First-principles data

rhombohedral CdLuPO [R-3m] | DFT-r2SCAN | mass per unit volume 7.854 g/cm3 | average nearest-neighbor distance 2.327 Å | lattice parameter a 3.982 Å | c lattice constant 30.89 Å | average Cd-site bond length (7 nearest neighbors) 2.778 Å
orthorhombic B6N5Sb [Pmm2] | DFT-PBEsol | electronic DOS in a window of about ±0.4 eV centered on the Fermi energy 0.108 states/eV per atom
Cs2NaRhF6 [Fm-3m] | BLYP | atomic volume 18.1 Å^3/atom
tetragonal Ag2CaS4 [I4_1/a] | BEEF-vdW | ΔEf -0.52 eV/atom
Al6P5As [Pmm2] | DD-RSH-CAM | calculated Eg 2.16 eV
orthorhombic Al3InP3As [Pmm2] | mBJ | calculated Eg 2.14 eV
orthorhombic AuLaO3 [Ama2] | DFT-HSE06 | ΔEf -1.91 eV/atom
tetragonal Hg2ZnMgS4 [I-42m] | DFT-PBEsol | lowest zone-center optical phonon frequency (negative if imaginary) 34.75 cm-1
tetragonal ZnCu2I4 [P-42m] | AM05 | Debye temperature ΘD from the average sound velocity 159.3 K
orthorhombic Al5P3Se3 [Pmm2] | DFT-r2SCAN | harmonic average of the effective mass of holes over crystal directions 0.838 m_0 | ω_max(Γ) of the simulation cell 459.7 cm-1
monoclinic K2HfBr6 (potassium hexabromohafnate) [C2/m] | DFT-PBEsol | atomic volume 32.3 Å^3/atom
monoclinic Nb2CrTaV2C6 [C2] | DFT-r2SCAN (remark: not the ground state; doubtful) | ΔEf -0.50 eV/atom
orthorhombic InSc2YN4 [Pmm2], biaxially strained by -1% in the (010) plane | DFT-HSE06 | calculated direct gap Eg,dir 1.839 eV
Sr2SiAl7 [P-4m2] | SevenNet-0 (machine-learned potential) | atomic volume 22.0 Å^3/atom
Zn4S3Se [P-4m2], at 4 GPa | CHGNet 0.3.0 (machine-learned potential) | atomic volume 20.0 Å^3/atom
hexagonal InAg6Sb [P-6m2] | DFT-PBEsol | K0 100 GPa
hexagonal CuGdO2 [P6_3/mmc], biaxially strained by -1% in the (0001) plane | MACE-MPA-0 (machine-learned potential) | lowest zone-center optical phonon frequency (negative if imaginary) 32.23 cm-1
rhombohedral B2NP [R3m] | DFT-HSE06 | ΔEf -0.35 eV/atom
tetragonal Zn2CdMg2Te5 [I-4m2] | MS-PBEl | ΔEf -0.63 eV/atom
orthorhombic Al5TaTi2 [Pmmm] | DFT-HSE06 | electronic DOS in a window of about ±0.2 eV centered on the Fermi energy 0.252 states/eV per atom
monoclinic AuAg3Li4S4 [C2/m] | rev-vdW-DF2 (remark: doubtful: it includes the strain energy of another functional's geometry) | ΔEf -0.78 eV/atom
eta-Hf3N2 | HSE06+D3(BJ) | ΔEf -1.66 eV/atom
tetragonal In2GeTe [I-42d], biaxially strained by -1.6% in the (001) plane | DFT-HSE06 | calculated direct gap Eg,dir 0.451 eV
MnCo2 [Fd-3m] | DFT-PBEsol | K0 184 GPa
Fr2KLaI6 [Fm-3m] | DFT-r2SCAN | atomic volume 54.5 Å^3/atom
monoclinic VTiSi2 [P2/m] | PET-OMAD-S (machine-learned potential) | ΔEf -0.49 eV/atom
rhombohedral In2N [R-3m] | rVV10 | electronic DOS in a window of about ±0.2 eV centered on the Fermi energy 0.289 states/eV per atom
chalcopyrite silver indium telluride, uniaxial ε_[110] = +2.25%, ε⊥ = 0 | DD-RSH-CAM | calculated Eg 1.04 eV; vs experiment: unstrained AgInTe2 (I-42d): band gap = 0.95 eV (photoconductivity)
Sr2Ca2Mg2AsP3 [Cm], +2.25% shear strain between [001] and [010] | DFT-r2SCAN (remark: without LO-TO splitting) | highest optical phonon frequency at Γ 344 cm-1
rhombohedral HfZnF6 [R-3] | TASK | me* 2.68 m_0
tetragonal Al3NiIrRu [P4mm] | SevenNet-l3i5 (machine-learned potential) | Voigt–Reuss–Hill shear modulus 59.64 GPa | modulus of elasticity (Hill average) 162.6 GPa | elastic constant C11 285.0 GPa | elastic constant C12 166.1 GPa | elastic constant C13 156.1 GPa | elastic constant C33 263.9 GPa
K3F2Br [Immm], +4.5% uniaxial strain along [100], other dimensions held | SevenNet-0 (machine-learned potential) | lowest zone-center optical phonon frequency (negative if imaginary) 44.14 cm-1